1. YCd2SbO6 [R3, no. 146], +2.25% [0001]/[11-20] shear strain: ωB97X theoretical smallest valence-to-conduction band gap at the same k-point 8.465 eV
2. Ba2As [I4/mmm, no. 139], under biaxial strain of +1.5% in the (100) plane: r2SCAN cell volume per atom 38.8 Å^3/atom; vs experimental value: unstrained Ba2As (I4/mmm): volume = 38.07 Å³/atom (diffraction)
3. LiSO3F [C2/m, no. 12]: r2SCAN+D3(BJ) E_f -1.97 eV per atom
4. CsAgMgTe2 [I-4m2, no. 119], [100] axis strained uniaxially by +3%: r2SCAN (remark: without LO-TO splitting) highest Γ-point phonon frequency 243 cm⁻¹
5. LuO3 [Cmcm, no. 63], under biaxial strain of -2% in the (001) plane: PBEsol cell volume per atom 10.8 Å^3/atom
6. CsRbO2Cl [Cm, no. 8]: r2SCAN E_f -1.34 eV per atom
7. LaSc3Se4O4 [C2, no. 5]: HSE06 theoretical band gap E_g 0.78 eV
8. antifluorite Ca2Si: M05 theoretical band gap E_g 1.70 eV; vs experimental value: Ca2Si (Pnma): band gap = 0.9 eV (298 K)
9. Co2NiGe2 [R3m, no. 160]: r2SCAN+SOC N(E) within ~0.2 eV of E_F 0.490 states/eV per atom
10. CdSnZn2Te4 [I-4, no. 82]: r2SCAN lowest q = 0 optical phonon frequency ν_opt (minus sign if imaginary) 28.90 cm⁻¹
11. Mg2YSbO6 [R-3, no. 148]: r2SCAN+D3(BJ) average electron effective mass 0.44 m_e
12. Zn3SeTe2 [P3m1]: HSE06 theoretical smallest valence-to-conduction band gap at the same k-point 1.579 eV, harmonic mean of the directional hole effective masses 0.257 m_e
13. Ni2AuCu [C2/m]: HISS (remark: doubtful) N(E) within ~0.4 eV of E_F 0.203 states/eV per atom
14. ScZr3C [Pm-3m, no. 221]: r2SCAN (remark: without LO-TO splitting) highest Γ-point phonon frequency 498 cm⁻¹
15. AgZnInSe3 [Cm]: GW (G0W0@r2SCAN) theoretical smallest valence-to-conduction band gap at the same k-point 0.863 eV
16. CTe2 [Ibam, no. 72]: HSE06+D3(BJ) lowest q = 0 optical phonon frequency ν_opt (minus sign if imaginary) 47.84 cm⁻¹
17. o-HfO2 [Pca2_1, no. 29], under biaxial strain of -1% in the (100) plane: HSE06+BSE RI at 589 nm (incl. excitons) 2.248; vs experimental value: unstrained HfO2 (phase not stated): refractive index = 1.95 (infrared)
18. V4MoC4 [I4/m, no. 87]: HSE06 theoretical band gap E_g 0.00 eV
19. NaCuGaBO4 [I-4, no. 82]: r2SCAN+D4 average electron effective mass 0.40 m_e
20. MnGa2S4 [I-4, no. 82], under biaxial strain of -1.5% in the (001) plane: HSE06 highest spin moment of any atom 4.465 Bohr magnetons, E_strain 1.597 meV per atom, average in-plane stress (σ_xx + σ_yy)/2 (tensile > 0) -0.777 GPa
21. TeO3 [R-3c]: PBEsol (remark: without LO-TO splitting) highest Γ-point phonon frequency 797 cm⁻¹
22. Cu2SnTe3 [Imm2, no. 44], under biaxial strain of -1.6% in the (001) plane: r2SCAN cell volume per atom 28.3 Å^3/atom
23. RuMn [R-3m]: PET-OMat-S (machine-learned potential) (remark: not the ground state) lowest q = 0 optical phonon frequency ν_opt (minus sign if imaginary) 66.82 cm⁻¹
24. Ba4Au2CuAgAs4 [Imm2, no. 44]: LDA N(E) within ~0.4 eV of E_F 0.128 states/eV per atom, alloy formation enthalpy from the P-6m2 parent compounds Ba2AuCuAs2 and Ba2AuAgAs2 -2.828 meV per atom